- Ba2HgSOBr2 [Cm, No. 8]: SevenNet-0 (machine-learned potential) (remark: doubtful: the cell and its end members may not have kept one structure) energy relative to the composition-weighted average of Ba2HgO2Br2 and Ba2HgS2Br2 in their C2/m forms 38.87 meV per atom
- PtNiRu2 [P4/mmm, No. 123]: HSEsol density of states within about 0.4 eV of the Fermi energy 0.977 states/eV per atom, Γ-point frequency of the computational cell's topmost phonon branch 255.0 cm-1
- Nb4MoSi [Cmmm, No. 65]: PET-OMat-S (machine-learned potential) formation energy per atom -0.16 eV per atom
- Mg5VO6 [C2/m, No. 12]: LDA electron effective mass 0.36 m₀
- HfZr2S2Se4 [P3m1, No. 156], +1.5% (0001) biaxial strain, out-of-plane dimension fixed: HSE06+D3(BJ) calculated energy band gap 0.99 eV
- MnHgCl2 [C2/m, No. 12]: r2SCAN (remark: doubtful) electron effective mass 2.16 m₀
- Ag2SnS2Te [Cmc21, No. 36]: HSE06 hole eff. mass (directional harmonic avg.) 0.296 m₀
- In2Ga2AlSb5 [I-4m2, No. 119]: PET-OMat-S (machine-learned potential) formation energy per atom -0.12 eV per atom
- Ca3SeSiC2 [Cmmm, No. 65]: TM formation energy per atom -0.23 eV per atom
- BaRh2Zn [R-3m]: MS-PBEl cell volume per atom 23.7 Å³ per atom
- A15-type V3Ge, shear strain of +3.6% between the [001] and [110] directions: HSE06 calculated energy band gap 0.00 eV [experiment: unstrained V3Ge (Pm-3n): band gap = 0 eV (a metal, no gap)]
- Ag2CdSnBr6 [R3, No. 146]: PBEsol calculated energy band gap 1.87 eV